DFT results

[PET-OMat-S+D3(BJ) (machine-learned potential)] wurtzite GaAs (space group P63mc) (remark: without LO-TO splitting): ω_max(Γ) = 263 cm^-1; vs experiment: GaAs (P63mc): highest zone-centre phonon = 267 cm⁻¹ (nanostructure, Raman scattering at room temperature)
[PET-OMat-S (machine-learned potential)] beta-PtO2 (space group #58), +2.4% biaxial strain in the (001) plane, other dimensions held (remark: without LO-TO splitting): ω_max(Γ) = 617 cm^-1; vs experiment: unstrained PtO2 (α, P-3m1): highest zone-centre phonon = 560 cm⁻¹ (Eg, highest of Raman-active modes only, Raman scattering)
[MACE-MPA-0 (machine-learned potential)] TiCoAl2 (space group #225) (remark: without LO-TO splitting): ω_max(Γ) = 337 cm^-1
[optB88-vdW] rhombohedral WS2, -1% biaxial strain in the (10-10) plane (remark: without LO-TO splitting): ω_max(Γ) = 427 cm^-1; vs experiment: unstrained WS2 (P63/mmc): highest zone-centre phonon = 438.3 cm⁻¹ (powder, 300 K, infrared reflectance)
[PET-MAD-S 1.6 (machine-learned potential)] AgBeN (space group #14) (remark: without LO-TO splitting): ω_max(Γ) = 934 cm^-1
[MACE-MPA-0+D3(BJ) (machine-learned potential)] Cd2HgS3 (space group #44), -2.25% biaxial strain in the (001) plane (remark: without LO-TO splitting): ω_max(Γ) = 282 cm^-1
[PET-OMAD-S (machine-learned potential)] CuY3S3TeSe (space group #174) (remark: without LO-TO splitting): ω_max(Γ) = 359 cm^-1
[LDA] ordered Mg0.75Zn0.25O (space group #123) (remark: without LO-TO splitting): ω_max(Γ) = 620 cm^-1
[PET-OMat-S (machine-learned potential)] NiAu4 (space group Im-3m) (remark: without LO-TO splitting): ω_max(Γ) = 261 cm^-1
[MACE-MPA-0+D3(BJ) (machine-learned potential)] Ba2SeS (space group P4/mmm), +2.4% biaxial strain in the (001) plane (remark: without LO-TO splitting): ω_max(Γ) = 159 cm^-1
[MACE-MPA-0 (machine-learned potential)] Ag2CoSn (space group #25) (remark: without LO-TO splitting): ω_max(Γ) = 176 cm^-1
[GGA-PBEsol] Ga2AlP3 (space group #156), -1% biaxial strain in the (0001) plane (remark: without LO-TO splitting): ω_max(Γ) = 445 cm^-1